Simulation summary

In experiments on LaCoO3 (rhombohedral distorted perovskite, R-3c), the band gap is 0.6 eV. Calculations on triclinic LaCoO3 in #2 with HSE06 yield a band gap by HSE06 of 2.35 eV.